- C5H5FIN (space group P2_1/m, No. 11): r²SCAN+D4 E_form -0.29 eV atom⁻¹
- CdPb3Se4 (space group I-42m, No. 121): optB88-vdW average volume per atom 38.2 Å³/atom
- Pb4SSeTe2 (space group P2/m): HSE06 energy relative to the Cmmm ordering -42.16 meV atom⁻¹
- Ir8AgAu (space group P2/m, No. 10): HSE06 average volume per atom 14.6 Å³/atom
- C2H6Zn (space group P21/c), at 6 GPa: evGW@r²SCAN theoretical Eg (direct) 7.075 eV
- Au2CdGeTe4 (space group Amm2, No. 38): HSE06 average DOS within approximately ±0.4 eV of the Fermi level 0.270 states/eV per atom
- MnHfF6 (space group Fm-3m, No. 225), noncollinear tetrahedral spin configuration: PBEsol magnetic moment per atom 0.00 Bohr magnetons per atom
- CS2 (space group P4_2/mnm, No. 136), at p = 1.5 GPa: LDA lowest zone-center optical phonon frequency (negative if imaginary) 78.69 cm-1
- Cd6TiO8 (space group Fm-3m, No. 225): LDA (remark: doubtful: the gap is so narrow that the bands may be crossed or inverted) theoretical Eg (direct) 0.143 eV
- In5Te6 (space group C2/m, No. 12): r²SCAN+rVV10+SOC average DOS within approximately ±0.4 eV of the Fermi level 0.290 states/eV per atom
- Co6NiTa2Si2 (space group P3m1, No. 156): r2SCAN crystallographic density Dx 10.51 g/cm^3, average nearest-neighbor distance 2.344 Å, lattice constant a 3.929 Å, cell parameter along the c axis 9.814 Å, average first-shell bond length around the Ta site 2.567 Å
- InTi4NiSe8 (space group F-43m, No. 216): r2SCAN (remark: doubtful) E_form -1.11 eV atom⁻¹
- La3YLu2O9 (space group P3m1, No. 156): PBEsol E_form -3.52 eV atom⁻¹
- Lu3Ru2Al (space group P4/mmm, No. 123), under biaxial strain of -1.2% in the (001) plane: r2SCAN average DOS within approximately ±0.2 eV of the Fermi level 0.507 states/eV per atom, energy relative to the unstrained structure 3.651 meV atom⁻¹, average in-plane stress (tensile positive) -2.166 GPa
- Zr3VSe8 (space group R-3m, No. 166): rVV10 lowest zone-center optical phonon frequency (negative if imaginary) 53.72 cm-1
- LuBiO3 (space group R3c, No. 161): PBEsol+D3(BJ) B0 124 GPa
- VTi5Al2 (space group R-3m, No. 166): PBEsol (remark: doubtful: a reported test of magnetic order or of stability may not show what is said of it) magnetic moment per atom 0.37 Bohr magnetons per atom
- RbAuF6 (space group R-3m, No. 166): r2SCAN (remark: doubtful: two programs disagree under PBEsol) E_form -1.69 eV atom⁻¹
- NaScSSe (space group R3m, No. 160): HSE06+BSE lowest direct exciton binding energy 0.481 eV
- double perovskite Sr2CrNbO6, AFM, alternating (111) planes: r2SCAN crystallographic density Dx 5.624 g/cm^3, average nearest-neighbor distance 2.134 Å
- Cu6Hf2TiAs6 (space group P-31m, No. 162): r2SCAN E_form -0.48 eV atom⁻¹
- Fe2AlB2 (space group Cmmm), +3.6% uniaxial strain along [100]: MS-PBEl average DOS within approximately ±0.2 eV of the Fermi level 0.224 states/eV per atom, electron spin polarization in an energy window around EF 18.77 %, largest atomic spin magnetic moment 1.480 μ_B, energy relative to the unstrained structure 13.21 meV atom⁻¹, stress along the uniaxial loading direction (positive for tension) 12.86 GPa; vs expt.: unstrained Fe2AlB2 (orthorhombic Fe2AlB2 type, Cmmm): ordered moment 1 μB (powder, for Fe, magnetometry)
- Co2B (space group I4/mcm, No. 140), AFM, alternating (001) planes: AM05 magnetic moment per atom 0.00 Bohr magnetons per atom; vs expt.: Co2B (I4/mcm): saturation moment per atom 0.5222 μB (single crystal, easy-axis spontaneous magnetization from Arrott-Belov plots)
- Nb5Al2C2N (space group R-3m, No. 166): PET-OMat-S (machine-learned potential) stiffness matrix element C44 138.7 GPa, Poisson's ratio (Voigt–Reuss–Hill average) 0.257, aggregate compressional wave velocity VP 7.014 km s⁻¹, speed of sound (shear waves, polycrystal) 4.010 km s⁻¹, ΘD (elastic) 550.0 K
- ZrPd5In (space group P4/mmm, No. 123): HSE06 average volume per atom 17.3 Å³/atom
- InSbO4 (space group Cmmm, No. 65): r2SCAN E_form -1.76 eV atom⁻¹
- BaSrIrMg (space group R3m, No. 160): vdW-DF2 (remark: doubtful) average band velocity magnitude at EF 3.762 10⁵ m/s
- TaMoS2Se2, isolated sheet, uniaxial Δa/a0 = +4%, with a the shortest lattice vector: WC theoretical band gap 0.00 eV
- BaRuO4 (space group I4_1/amd, No. 141): LDA magnetic moment per atom 0.00 Bohr magnetons per atom
- Sb2AsTe (space group C2/m, No. 12): LDA average DOS within approximately ±0.4 eV of the Fermi level 0.587 states/eV per atom
- In2Se (space group C2/m, No. 12), under biaxial strain of +2.4% in the (100) plane: PBEsol average DOS within approximately ±0.2 eV of the Fermi level 0.149 states/eV per atom, energy relative to the unstrained structure 4.439 meV atom⁻¹, average in-plane stress (tensile positive) 1.183 GPa
- C24H16S2 (space group P2_1/c, No. 14), at p = 1.5 GPa: rVV10 average volume per atom 8.9 Å³/atom; vs expt.: C24H16S2 (P21/c) at ambient pressure: volume 10.14 Å³/atom (293 K, diffraction)